{"compound": "CaLaCoCu", "space_group": "C2, #5", "method": "HSE06 hybrid DFT", "calculated bandgap [eV]": 0.00}
{"compound": "SrO₂ (strontium dioxide)", "space_group": "C2/c, #15", "system": "at p = 2.5 GPa", "method": "DD-RSH-CAM", "calculated bandgap [eV]": 7.49}
{"compound": "KClF₆", "space_group": "R-3, #148", "method": "r2SCAN+D4", "calculated bandgap [eV]": 3.57}
{"compound": "wurtzite indium mononitride", "space_group": "P6₃mc, #186", "system": "under uniaxial strain of -2.4% in the [11-20] direction", "method": "AM05", "calculated bandgap [eV]": 0.00, "measured": "unstrained InN (P63mc): band gap 0.7 eV (approximate)"}
{"compound": "GaAlNAs", "space_group": "Cc, #9", "method": "mBJ", "calculated bandgap [eV]": 2.03}
{"compound": "9R-barium metasilicate", "system": "+2.4% biaxial strain parallel to (11-20), zero out-of-plane strain", "method": "r2SCAN meta-GGA", "calculated bandgap [eV]": 3.81}
{"compound": "YNiCu", "space_group": "P-6m2, #187", "method": "BEEF-vdW", "calculated bandgap [eV]": 0.00}
{"compound": "ordered AlP₀.₄As₀.₆", "space_group": "C2, #5", "method": "HSE12s+SOC", "calculated bandgap [eV]": 2.04}
{"compound": "PtGeTe", "space_group": "P2₁3, #198", "method": "GW (G0W0@r2SCAN)", "calculated bandgap [eV]": 0.79}
{"compound": "SrCa₄CdSe₆", "space_group": "C2/m, #12", "system": "(010)-plane biaxial strain: -3.6%", "method": "mBEEF", "calculated bandgap [eV]": 2.63}
{"compound": "In₃BN₄", "space_group": "P-43m, #215", "method": "LAK", "calculated bandgap [eV]": 0.16}
{"compound": "CdSn₃O₄", "space_group": "Amm2, #38", "system": "(001)-plane biaxial strain: -1%", "method": "r2SCAN+rVV10", "calculated bandgap [eV]": 0.00}
{"compound": "NaAu₂Cl₃", "space_group": "I4/mmm, #139", "system": "in the unit cell of NaAg₂Cl₃", "method": "HSE06 hybrid DFT", "remark": "doubtful", "calculated bandgap [eV]": 0.74}
{"compound": "InGaAlN₃", "space_group": "P3m1, #156", "system": "uniaxial [0001] strain of +2%, laterally clamped", "method": "TASK", "calculated bandgap [eV]": 1.56}
{"compound": "K₂LiScBr₆", "space_group": "I4/m, #87", "method": "HSE06 hybrid DFT", "calculated bandgap [eV]": 4.57}
{"compound": "KNO₃ (nitrate of potash)", "space_group": "R32, #155", "method": "r2SCAN0", "calculated bandgap [eV]": 6.31}
{"compound": "HfNbSe2Te2", "space_group": "P-3m1", "method": "HSE06 hybrid DFT", "calculated bandgap [eV]": 0.00}
{"compound": "V₅Mo₃", "space_group": "Pmm2, #25", "system": "in the unit cell of Ti₅Mo₃", "method": "HSE06 hybrid DFT", "calculated bandgap [eV]": 0.00}
{"compound": "PbCd3Se4", "space_group": "Cm", "method": "r2SCANh", "calculated bandgap [eV]": 1.78}
{"compound": "Ru2Si3", "space_group": "I4/mmm", "system": "on the lattice of Ru2Al3", "method": "PBEsol+SOC", "calculated bandgap [eV]": 0.00, "measured": "unstrained Ru2Si3 (orthorhombic, Pbcn): band gap 0.7 eV (resistivity vs temperature)"}
{"compound": "SrHg", "space_group": "Pm-3m, #221", "method": "HISS", "calculated bandgap [eV]": 0.00}
{"compound": "Cs₂PbClBr₅", "space_group": "I4mm, #107", "method": "AM05", "remark": "doubtful: the gap is so narrow that the bands may be crossed or inverted", "calculated bandgap [eV]": 0.11}
{"compound": "CrGeF₆", "space_group": "R-3, #148", "method": "DFT-LDA", "calculated bandgap [eV]": 0.00}
{"compound": "W₃Al₂", "space_group": "P4/mbm, #127", "method": "r2SCAN+rVV10", "calculated bandgap [eV]": 0.00}
{"compound": "ordered In₀.₅Ga₀.₅N", "space_group": "R3m, #160", "system": "(0001)-plane biaxial strain: -1%", "method": "r2SCAN0", "calculated bandgap [eV]": 2.19, "measured": "In0.5Ga0.5N (alloy, wurtzite, P63mc): band gap 1.75 eV (film, 295 K, optical absorption)"}
{"compound": "MgB₂O₄ (magnesium metaborate)", "space_group": "C2/c, #15", "method": "HSE06 hybrid DFT", "calculated bandgap [eV]": 8.75}
{"compound": "ordered Ga₀.₆₂₅Sc₀.₃₇₅N", "space_group": "P3m1, #156", "system": "in the unit cell of Ga₅Al₃N₈", "method": "r2SCAN+rVV10", "calculated bandgap [eV]": 3.11}
{"compound": "wurtzite cadmium(II) selenide", "space_group": "P6₃mc, #186", "method": "r2SCAN meta-GGA", "calculated bandgap [eV]": 1.09, "measured": "band gap 1.74 eV (α, 298 K)"}
{"compound": "LiAlS₂ (lithium aluminum disulfide)", "space_group": "R-3m, #166", "method": "r2SCAN meta-GGA", "calculated bandgap [eV]": 3.10}
{"compound": "MgAg₂SiSe₄", "space_group": "I-42m, #121", "system": "uniaxial [001] strain of +3%, laterally clamped", "method": "DFT (PBEsol)", "calculated bandgap [eV]": 0.62}
{"compound": "LaCuGa₆", "space_group": "P4/mmm, #123", "system": "in the unit cell of LaAgGa₆", "method": "HSE03", "calculated bandgap [eV]": 0.00}
{"compound": "MoSnS₂Te₂", "space_group": "C2, #5", "method": "DFT-LDA", "calculated bandgap [eV]": 0.99}